When AlB2-type NbB2 [P6/mmm] (+1.2% biaxial strain in the (10-10) plane) is calculated with SG4, the calculated band gap is 0.0 eV. In experiments on unstrained NbB2 (P6/mmm), the band gap is 0 eV (a metal, no gap).

When monoclinic BaBiO3 [C2/m] (at 12 GPa) is calculated with HSE06, the calculated band gap is 1.0 eV.

When LaHfSbO6 [P312] (-1% biaxial strain in the (11-20) plane) is calculated with MS1, the calculated band gap is 3.9 eV.

We ran PBEsol on Bi2Zn [P-3m1] (+5.4% shear strain between [1-100] and [0001]) and found that its calculated band gap is 0.0 eV.

We ran PBEsol on Zn2MgTe3 [I-4m2] and found that its calculated band gap is 1.4 eV.

When NbTaZnSr3O9 [P3m1] is calculated with LDA, the calculated band gap is 3.1 eV.

When Cu2As2O7 [C2/m] (-1.6% uniaxial strain along [001]) is calculated with LDA, the calculated band gap is 0.0 eV.

We ran SG4 on Ti2MoSe3Te3 [P3m1] and found that its calculated band gap is 0.0 eV.